Computed values

[MACE-MPA-0 (machine-learned potential)] MgHfRh4Zn2 (space group P4/mmm), P4/mmm order with 33% unlike pairs: energy per atom referenced to the P4/mmm-ordered phase with 100% unlike pairs = -4.344 meV atom⁻¹
[hybrid DFT (HSE06)] tetragonal SnGe₂SiSe₈ (space group P4̄, no. 81), -0.5% isotropic strain within the (100) plane: c = 9.622 angstrom, mass per unit volume = 4.404 g cm⁻³, nearest-neighbor distance averaged over all atoms = 2.340 angstrom, shortest Ge–X distance (X in the first shell) = 2.355 angstrom, largest Ge–ligand distance in the first coordination shell = 2.378 angstrom, strain along the (100) plane normal = 0.264 %
[DFT (r2SCAN)] MgHg2Zn3Te6 (space group P3m1), -3.6% biaxial strain in the (10-10) plane, other dimensions held: mh* (harmonic average over directions) = 0.251 m₀, E_strained − E_unstrained = 28.75 meV atom⁻¹, mean in-plane stress σ∥ (positive = tensile) = -4.283 GPa
[GFN1-xTB (tight binding)] GeSi3C3Sn (space group P3m1), -1% uniaxial strain along [0001]: electronic DOS in a window of about ±0.4 eV centered on the Fermi energy = 0.088 states/eV per atom, E_strained − E_unstrained = 1.168 meV atom⁻¹, σ (uniaxial, tension positive) = -2.614 GPa
[PBEsol+D3(BJ)] tetragonal SrAgTeBr (space group P4/nmm, no. 129), using the SrAgTeCl cell parameters: conduction-band effective mass = 0.33 m₀
[vdW-DF3-opt1] hexagonal TiMo₂TaTe₈ (space group P6̄m2, no. 187): ΔEf = -0.33 eV/atom
[MACE-MPA-0 (machine-learned potential)] cubic Pt₇Ni (space group Fm3̄m, no. 225), uniaxial strain ∥ [111]: -2%: mean atomic volume = 15.1 Å³ per atom
[N12] Rh5Cu4 (space group I4/mmm): electronic DOS in a window of about ±0.2 eV centered on the Fermi energy = 1.605 states/eV per atom
[DFT (PBEsol)] tetragonal LuCrRh₆ (space group P4/mmm, no. 123): electronic DOS in a window of about ±0.2 eV centered on the Fermi energy = 0.827 states/eV per atom, VRH shear modulus G = 127.8 GPa, Hill-averaged Young's modulus = 324.5 GPa, c11 = 367.1 GPa, c12 = 181.6 GPa, c13 = 166.6 GPa
[hybrid DFT (HSE06)] monoclinic KTlO (space group C2/m, no. 12): unit-cell parameter a = 13.05 angstrom, b-axis lattice constant = 3.641 angstrom, c = 6.324 angstrom, mass per unit volume = 5.997 g cm⁻³, nearest-neighbor distance averaged over all atoms = 2.450 angstrom, β angle of the conventional unit cell = 107.0 ° [experiment: a = 12.87, b = 3.621, c = 6.286 Å (structure determination, on the paper's own axes)]
[DFT (r2SCAN)] trigonal Cd₂ZnSe₂Te (space group P3m1, no. 156): mh* (harmonic average over directions) = 0.236 m₀, median photon energy hν for optical transitions = 5.129 eV
[r2SCAN+D3(BJ)] trigonal Ga₇AlSe₅S₃ (space group P3m1, no. 156), shear strain of +2.25% between the [11̄00] and [112̄0] directions: theoretical bandgap energy = 1.46 eV
[DFT (r2SCAN)] In2Ga2N3As (space group P3m1), -1.6% uniaxial strain along [0001]: mean atomic volume = 16.0 Å³ per atom
[PET-OMAD-S (machine-learned potential)] Y2Zn2In (space group P4/mbm) (remark: without LO-TO splitting): top zone-centre optical mode = 210 cm⁻¹
[SG4] monoclinic Sc₃Ru₂Zn₄ (space group C2/m, no. 12): electronic DOS in a window of about ±0.2 eV centered on the Fermi energy = 0.498 states/eV per atom
[DFT (r2SCAN)] CaGa4O7 (space group C2/c) (remark: doubtful): mh* (harmonic average over directions) = 1.821 m₀
[hybrid DFT (HSE06)] tetragonal Cs₃Au₂Cl₃IBr (space group I4̄m2, no. 119): mass per unit volume = 4.704 g cm⁻³, nearest-neighbor distance averaged over all atoms = 3.028 angstrom, unit-cell parameter a = 5.292 angstrom, c = 27.88 angstrom, avg. 1NN shell distance (Au site) = 2.495 angstrom
[hybrid DFT (HSE06)] monoclinic Cu₂ZnGeS₂Te₂ (space group C2, no. 5): shortest Cu–X distance (X in the first shell) = 2.317 angstrom, largest Cu–ligand distance in the first coordination shell = 2.319 angstrom
[hybrid DFT (HSE06)] Y2TaMoCSi2 (space group Cm): theoretical bandgap energy = 0.00 eV
[DFT (r2SCAN)] tetragonal MgIr₂CoC (space group P4/mmm, no. 123): mass per unit volume = 12.54 g cm⁻³, nearest-neighbor distance averaged over all atoms = 2.151 angstrom, unit-cell parameter a = 4.028 angstrom, c = 3.916 angstrom, average nearest-neighbor distance at the 2-coordinate Ir site = 2.014 angstrom
[MACE-MPA-0+D3(BJ) (machine-learned potential)] InGa3Al4As8 (space group R3m): lowest Γ-point phonon frequency excluding acoustic modes (imaginary reported as negative) = 28.50 cm⁻¹
[DFT (r2SCAN)] tetragonal Mn₃Pt₄Cu (space group P4/mmm, no. 123) (remark: not the ground state; doubtful: it relaxed to a cell whose proportions differ from the given one's by over 8%): lowest Γ-point phonon frequency excluding acoustic modes (imaginary reported as negative) = 61.06 cm⁻¹
[DFT (PBEsol)] tetragonal Am₂O₂BrCl (space group P4mm, no. 99), +1% isotropic strain within the (100) plane (remark: doubtful): electronic DOS in a window of about ±0.2 eV centered on the Fermi energy = 1.659 states/eV per atom, spin polarization near the Fermi level = 100 %
[DFT (PBEsol)] Th3P4-type La₃Te₄: mass per unit volume = 7.126 g cm⁻³, nearest-neighbor distance averaged over all atoms = 3.235 angstrom, unit-cell parameter a = 9.525 angstrom, average nearest-neighbor distance at the 8-coordinate La site = 3.298 angstrom [experiment: a = 9.626 Å (cubic Th3P4 type, 300 K, powder XRD Rietveld)]
[DFT (PBEsol)] hexagonal HfPt₆Ge₆ (space group P6/mmm, no. 191), using the HfCo₆Ge₆ cell parameters (remark: doubtful): electronic DOS in a window of about ±0.4 eV centered on the Fermi energy = 0.395 states/eV per atom
[DFT (r2SCAN)] tetragonal LaRuCoSi₂ (space group I4̄m2, no. 119): ΔEf = -0.79 eV/atom
[GW (G₀W₀@HSE06)] orthorhombic BaCu₂TiS₄ (space group I222, no. 23), at a pressure of 3 GPa: theoretical bandgap energy = 1.63 eV
[r2SCANh] trigonal Hf₄TiSSe₉ (space group P3m1, no. 156): theoretical smallest direct gap = 0.806 eV
[PET-OMat-S (machine-learned potential)] monoclinic Co₂Cu₅Ni₅ (space group C2/m, no. 12), +0.75% isotropic strain within the (001) plane: mean atomic volume = 11.2 Å³ per atom
[DFT (r2SCAN)] cubic HfTaF₆ (space group Fm3̄m, no. 225) (remark: doubtful: two programs disagree under PBEsol): nearest-neighbor distance averaged over all atoms = 2.038 angstrom
[GW (G₀W₀@HSE06)] monoclinic BaSrZn₄O₆ (space group C2/m, no. 12): theoretical smallest direct gap = 3.397 eV
[r2SCAN+D3(BJ)] rhombohedral CuSnS₃ (space group R3̄, no. 148): mass per unit volume = 4.475 g cm⁻³, nearest-neighbor distance averaged over all atoms = 2.256 angstrom, unit-cell parameter a = 6.222 angstrom, c = 18.49 angstrom, average nearest-neighbor distance at the 3-coordinate Cu site = 2.181 angstrom